Compound & Space group & experiment & Theory & Volume [Å³/atom] \\
\hline
3C-silicon carbide & F4̄3m & volume = 10.35 Å³/atom (diffraction) & r2SCAN & 10.3 \\
NiSb₄Sr₃Zn₂ & P1̄ & - & r2SCAN & 28.1 \\
Mn₁₂N₅Ti₁₂ & F4̄3m & - & r2SCAN & 12.7 \\
ordered In₀.₂Al₀.₈N & I4̄ & - & HSE06 & 11.2 \\